Computed values

Ga4PAs2Sb [I-42m, #121], on the lattice of In4PAs2Sb by PBE -> computed E_g 0.00 eV
ZrSSe, 2D sheet, on the lattice of PtSSe by rSCAN -> computed E_g 0.65 eV
BaZrO3 [P4mm], on the lattice of PbZrO3 by PBEsol -> computed E_g 3.07 eV [measured: unstrained BaZrO3 (cubic perovskite, Pm-3m): band gap = 5.3 eV]
ScInN2 [P4/mmm], -3% uniaxial strain along [110] by HSEsol -> computed E_g 1.72 eV
KLaTiO4 [P4/nmm], -0.8% biaxial strain in the (001) plane by r²SCAN -> computed E_g 2.94 eV [measured: unstrained KLaTiO4 (P4/nmm): band gap = 4.09 eV (powder)]
rock-salt YN [Fm-3m], +1.6% uniaxial strain along [110], other dimensions held by B3LYP -> computed E_g 1.61 eV [measured: unstrained YN (Fm-3m): band gap = 1.5 eV]
Hf2SSe3 [P3m1, #156] by HSE06 -> computed E_g 0.91 eV [measured: Hf2SSe3 (alloy, P-3m1): band gap = 1.35 eV (300 K, optical absorption edge)]
RbAu3Se2 [P-3m1, #164], +3.6% biaxial strain in the (0001) plane by HSE06@PBE -> computed E_g 2.10 eV
KCaBi [P4/nmm, #129] by HSEsol -> computed E_g 1.44 eV
VMoS4, sheet, on the lattice of NbMoS4 by PBEsol -> computed E_g 0.00 eV
Sr2TiSnO6 [Fm-3m], on the lattice of Sr2ZrSnO6 by HSEsol -> computed E_g 4.14 eV
half-Heusler ScNiSb [F-43m, #216] by HSE03 -> computed E_g 0.29 eV [measured: band gap = 0.38 eV (Arrhenius fit of resistivity)]
Y2Ge2O5 [P-3m1, #164] by TASK -> computed E_g 1.16 eV
AgGaS2 [P-6m2] by HSE06 -> computed E_g 0.00 eV [measured: AgGaS2 (chalcopyrite, I-42d): band gap = 2.55 eV]
RbF [Fm-3m, #225], +2% uniaxial strain along [110] by GW (G₀W₀@PBE) -> computed E_g 9.27 eV [measured: unstrained RbF (Fm-3m): band gap = 10.0 eV (approximate value)]
Ba3SrZr2Nb2O12 [I4mm, #107], +1% uniaxial strain along [001] by PBE -> computed E_g 0.00 eV
BaCaHf2O6 [Pm, #6] by LDA -> computed E_g 3.34 eV
NaCl, at 3 GPa by HSE06@PBE -> computed E_g 6.92 eV [measured: NaCl (NaCl structure, Fm-3m) at ambient pressure: band gap = 8.6 eV]
ferroelectric orthorhombic HfO2 by PBEsol -> computed E_g 4.41 eV [measured: HfO2 (phase not stated): band gap = 5.6 eV (approximate, gate dielectric)]
GeO2 [C2, #5] by r2SCAN+D3(BJ) -> computed E_g 4.09 eV [measured: GeO2 (rutile, P42/mnm): band gap = 4.68 eV (10 K, optical absorption)]
InGa2AlP4 [Pm], +1.5% biaxial strain in the (010) plane, other dimensions held by GW (G₀W₀@PBE) -> computed E_g 1.62 eV
TlGeI3 [R3m, #160], -0.8% uniaxial strain along [0001] by HSE06@PBE -> computed E_g 1.25 eV
Ruddlesden–Popper Sr4V3O10 by PBE -> computed E_g 0.00 eV
BaSrRu2O6 [P4/mmm], -1% uniaxial strain along [110] by PBE -> computed E_g 0.00 eV
AlH2F [P4/mmm, #123] by HSE03 -> computed E_g 3.26 eV
WMoS4, sheet, +3.2% uniaxial strain along a shortest lattice vector by HSE06@PBE -> computed E_g 2.22 eV
MgGeO3 ilmenite, on the lattice of MgTiO3 by HSE06 -> computed E_g 5.67 eV [measured: unstrained MgGeO3 (Pbca): optical gap = 5.68 eV (polycrystal, 295 K, diffuse reflectance)]
In4Se3S [Cm, #8], +3% biaxial strain in the (100) plane, other dimensions held by PBE+D3(BJ) (remark: doubtful: the gap is so narrow that the bands may be crossed or inverted) -> computed E_g 0.03 eV
LiAlTi2O6 [Pmm2], on the lattice of LiAlZr2O6 by PBEsol (remark: doubtful: the cells may differ in a second way, such as a distortion that only some of them made, so their differences needn't come from the stated change) -> computed E_g 2.03 eV
Sn2GeSi [P3m1, #156], +1.5% biaxial strain in the (0001) plane by HSE06 -> computed E_g 0.00 eV
TiSnS4 [P3m1, #156], +1% biaxial strain in the (0001) plane by PBE+D3(BJ) -> computed E_g 0.37 eV
In2SbAs [P-4m2] by PW91 -> computed E_g 0.00 eV [measured: InAs0.50Sb0.50 (alloy, zinc blende, F-43m): band gap = 0.11 eV (film, 5 K, magneto-infrared transmission)]